r2SCAN+rVV10 gives the (111) surface of Tm2Hg (Pnma) a work function Φ of 3.1 eV.

a calculation of the electrons' pair interaction (RPA screening on LDA's bands, with Morel-Anderson retardation) predicts that diyttrium carbide electride (R-3m, #166) has a renormalized Coulomb parameter μ* at a phonon frequency of 25 meV of 0.19.

HSE06 gives Mg2V4O9 (C2/c) a theoretical VBM–CBM gap of 2.1 eV.

phonons alone in r2SCAN, at 300 K gives LiPd6Al (Fm-3m) an electron mean free path λ at 300 K (r2SCAN) of 5.5 nm.

r2SCAN predicts that LiBa2Sn6 (P-3m1) has a minimum over directions of the r2SCAN phonon-limited resistivity ρ at 300 K of 39.13 μΩ-cm, a r2SCAN electrical resistivity anisotropy ratio (max/min) of 5.13, a phonon-limited resistivity at 77 K from the Ziman formula (r2SCAN) of 12.13 μΩ-cm, a r2SCAN relative temperature coefficient of the electron-phonon resistivity, d(ln ρ)/dT, at 300 K of 0.340 % per K, a τ_Drude (300 K, r2SCAN) of 4.6 fs and a plasma energy ħω_p (r2SCAN) of 4.46 eV.

r2SCAN predicts that Rb(O2)3 (C2/c) has a compression modulus of 17 GPa.

an optimally tuned hybrid predicts that monoclinic Ti2Sc2O7 (C2/m, #12) has a theoretical VBM–CBM gap of 6.2 eV.

isotropic Eliashberg theory in PBEsol, with spin-orbit coupling gives cubic RuWTa2 (Fm-3m, #225) a superconducting transition temperature from isotropic Eliashberg theory including spin-orbit coupling of 0.0 K.

r2SCAN with independent particles and HSE06's gap, where absorption reaches 1 per μm predicts that BaLa2ZnO5 (I4/mcm) (remark: by direct transitions alone, 0.70 eV above the indirect gap) has a photon energy at which the absorption coefficient reaches 1 μm⁻¹ of 5.36 eV.

r2SCAN gives monoclinic Zn2Ge2As3P (C2, #5) an aa component of the lattice thermal conductivity tensor at 300 K (BTE with r2SCAN force constants) of 18.57 W m-1 K-1, a lattice contribution to the thermal conductivity along b at 300 K (Boltzmann transport, r2SCAN meta-GGA) of 19.67 W m-1 K-1, a κL,c(300 K) from DFT (r2SCAN) + phonon BTE of 18.89 W m-1 K-1, a r2SCAN BTE mean free path Λ50 at 50% thermal conductivity accumulation at 300 K of 220.3 nm, an isotope-pure κph at T = 300 K, averaged over directions (BTE, r2SCAN) of 19.89 W m-1 K-1 and a Γ_4ph/Γ_total of heat-carrying phonons at 300 K (r2SCAN, BTE) of 8.0 %.

r2SCAN gives Ti3Mn2In (P4/mmm) an intermediate-to-maximum principal plasma frequency ratio of 1, a solar absorption efficiency of a flat surface of 43 %, a visible light transmission (VLT) at 10 nm film thickness of 11 %, a negative of the ratio of the real to the imaginary part of the permittivity at 633 nm of 0.00, a 633 nm reflectivity of 57 % and a reflectance contrast between polarisations at 633 nm of 4 points.

r2SCAN+rVV10 predicts that the (11-22) surface of EuGe2-type CaSi2 (P-3m1) has a γ_surf of 0.9 J/m^2.

r2SCAN gives tetragonal strontium orthostannate (Sr2SnO4) (P4_2/ncm, #138) a theoretical minimum vertical gap between the valence and conduction bands of 3.62 eV. When Sr2SnO4 (Cmce) is measured, the optical gap is 4.6 eV (roughly, at an unstated temperature, by optical absorption).

r2SCAN+rVV10 gives Zr4Al2S (Amm2) an E_form of -0.7 eV per atom.

r2SCAN+rVV10 gives Sr3MgTa2O9 (P-3m1) a volume per atom of 13 Å^3/atom.

MPB, on r2SCAN with the gap of HSE06 predicts that Li2TaNbO6 (R3) has a shortest wavelength with anomalous dispersion in a waveguide of 615 nm.